First-principles data

formula & symmetry & case & functional & remark & highest zone-center phonon frequency [cm-1] & experiment \\
\hline
Sc3C2Cl & P-3m1 & - & PBEsol & without LO-TO splitting & 619 & - \\
cuprite red copper oxide & - & [111] axis strained uniaxially by -3% & PBE & without LO-TO splitting & 617 & unstrained Cu2O (cuprite, Pn-3m): highest zone-centre phonon = 605 cm⁻¹ (single crystal, infrared reflectance with Kramers-Kronig transformation) \\
B2AlAsSb2 & P3m1 & - & MACE-MPA-0 (machine-learned potential) & without LO-TO splitting & 458 & - \\
NbBiPb2O6 & Pmm2 & - & rVV10 & without LO-TO splitting & 776 & - \\
CdNaHBr2 & Pmmm & - & MACE-MPA-0 (machine-learned potential) & without LO-TO splitting & 1649 & - \\
Ge3Si & R3m & -2.25% biaxial strain in the (0001) plane, other dimensions held & LDA & without LO-TO splitting & 424 & - \\
TiNb2ZrSi4 & Pmm2 & - & PET-OMat-S (machine-learned potential) & without LO-TO splitting & 386 & - \\
SnPbSeTe & R3m & - & PBE & without LO-TO splitting & 122 & - \\